Simulation summary

Within PBE+D3(BJ), AlB7N8 in Imm2 is found to have a computed band gap of 2.58 eV.
Within r2SCAN, Bi5Sb3S12 in Pm is found to have an electron band mass of 0.39 m_e.
Within PET-OMAD-S+D3(BJ) (machine-learned potential), ordered Sc0.5Al0.5N in P4/mmm (under biaxial strain of +1.6% in the (100) plane) is found to have a mean atomic volume of 9.9 Å3/atom.
MgCdZn2O4 in Cm (under biaxial strain of -1% in the (001) plane) was studied in MACE-MPA-0 (machine-learned potential), where its strain energy Es equals 1.102 meV atom⁻¹ and its average in-plane stress (tensile positive) equals -1.333 GPa.
Within AM05, MnFeAl2Sn2 in P-4m2 (under biaxial strain of -2.4% in the (001) plane) is found to have a density of states within about 0.2 eV of the Fermi energy of 0.736 states/eV per atom, a spin polarization around the Fermi energy of -53.60 %, a largest atomic spin magnetic moment of 1.956 μ_B, a strain energy Es of 13.64 meV atom⁻¹ and an average in-plane stress (tensile positive) of -5.822 GPa.
Within PBE, Mn2SbBi in P-6m2 is found to have a ΔEf of 0.08 eV per atom.
Within r²SCAN+rVV10, PbZnO2 in Pmma (remark: doubtful: it includes the strain energy of another functional's geometry) is found to have a ΔEf of -1.20 eV per atom.
Within r²SCAN+rVV10, Ga2NAs in P3m1 is found to have a density of states within about 0.2 eV of the Fermi energy of 0.119 states/eV per atom.
NbW6 in Fmmm (uniaxially strained by -0.5% along [001]) was studied in PET-OMat-S (machine-learned potential), where its mean atomic volume equals 16.4 Å3/atom.
TaTi3Si2Ge2 in Pmmm was studied in WC, where its mean atomic volume equals 15.4 Å3/atom.
Measurements on GaAs (F-43m) find a volume of 22.59 Å³/atom (diffraction). Within PBE+D3, GaAs is found to have a mean atomic volume of 23.5 Å3/atom.
Within PET-OMAD-S (machine-learned potential), Pt2Mo-type VNi2 in Immm (uniaxially strained by -2% along [100]) is found to have a lowest optical phonon frequency at Γ (imaginary shown as negative) of 185.1 cm^-1.